Computed values

Compound  Symmetry  Functional  Volume per atom [Å^3/atom]  measured
6H-barium ruthenium trioxide  No. 194  r2SCAN meta-GGA  13.4  BaRuO3 (R-3m): volume = 13.78 Å³/atom (diffraction)